Calculated properties

crystal  space group  system  experiment  method  remark  result
ordered In0.375Ga0.625Se  -  two-dimensional structure, -1% biaxial strain in its plane  -  GGA-PBE  -  calculated smallest direct gap 1.726 eV
ordered NiGe0.5Si0.5  Pmc21  -  -  GGA-PBEsol  -  volume 12 Å³ per atom
SrSnO3  Pm-3m  on the lattice of SrTiO3  unstrained SrSnO3 (perovskite, Pnma): optical gap 4.06 eV  GW (G₀W₀@LDA)  -  calculated band gap 5.1 eV
intermetallic Mg2PdIn  F-43m  -  -  r²SCAN  -  volume 18 Å³ per atom
Ga5AlN6  P3m1  +1.6% biaxial strain in the (0001) plane  -  HSE06@PBE  -  calculated smallest direct gap 3.288 eV
scandium iron oxide (ScFeO3)  R-3  -  -  GGA-PBE  doubtful  mean electron mass 4.58 electron masses
In2AlSb3  P3m1  +2% uniaxial strain along [11-20], other dimensions held  -  PBE0  -  calculated smallest direct gap 1.564 eV
ScN  P63/mmc  started as P-3m1  -  GGA-PBEsol  -  density of states within about 0.2 eV of the Fermi level 0.091 states/eV per atom; energy relative to the rocksalt structure 253.9 meV/atom
zinc-blende BeTe  -  -  smallest direct gap 4.1 eV (zinc blende, 300 K, optical reflection)  HSE  -  calculated smallest direct gap 4.485 eV
SnMoS3Se  P3m1  at 6 GPa  -  vdW-DF-cx  -  calculated band gap 0.0 eV
Li2SeO4  Cmcm  on the lattice of Li2SO4  -  GGA-PBEsol  -  mean electron mass 0.75 electron masses
intermetallic WCo3  Pmmm  spins ferromagnetic  WCo3 (P63/mmc): volume 11.69 Å³/atom (diffraction)  GGA-PBEsol  -  volume 11 Å³ per atom
tin tungsten oxide (SnWO5)  Pmc21  -1% uniaxial strain along [001]  -  r²SCAN+SOC  -  mean electron mass 1.26 electron masses
yttrium scandium indium nitride (YSc3InN5)  Cm  +3.6% uniaxial strain along [010], other dimensions held  -  r²SCAN  -  mean electron mass 0.42 electron masses
chromium niobium sulfide (CrNbS4)  Cmmm  +2% uniaxial strain along [001]  -  DFT-LDA  -  density of states within about 0.2 eV of the Fermi level 0.575 states/eV per atom; spin polarisation near the Fermi level 15.00 %; largest spin moment on one atom 2.095 μB
zirconium molybdenum nitride (Zr3MoN4)  P-6m2  -  -  RPBE  -  density of states within about 0.2 eV of the Fermi level 0.573 states/eV per atom
alpha-quartz-type CO2  -  -  -  SevenNet-l3i5 (machine-learned potential)  -  energy relative to the P6422 structure -119.6 meV/atom
B3N2As  Cm  -  -  rev-vdW-DF2  -  energy of formation -0.5 eV per atom
hafnium copper germanide (Hf3Cu4Ge2)  P-62m  +3.6% uniaxial strain along [11-20]  -  GGA-PBE  -  volume 16 Å³ per atom
nickel bromide (NiBr2)  R-3m  -  -  rev-vdW-DF2  doubtful  mean electron mass 0.81 electron masses
scandium yttrium aluminum oxide (ScYAl2O6)  P-3m1  -  -  GGA-PBE  -  calculated smallest direct gap 4.120 eV
lead hafnium titanium oxide (Pb2HfTiO6)  P4mm  +1.5% biaxial strain in the (100) plane  -  r²SCANh  -  calculated smallest direct gap 4.023 eV
nickel silicide (Ni3Si)  Fm-3m  -  -  r²SCAN  -  density of states within about 0.2 eV of the Fermi level 0.636 states/eV per atom; mean Fermi velocity 4.771 10⁵ m/s
rutile GeO2  -  -  formation enthalpy -580.1 kJ/mol (298.15 K)  GGA-PBE  -  energy of formation -1.6 eV per atom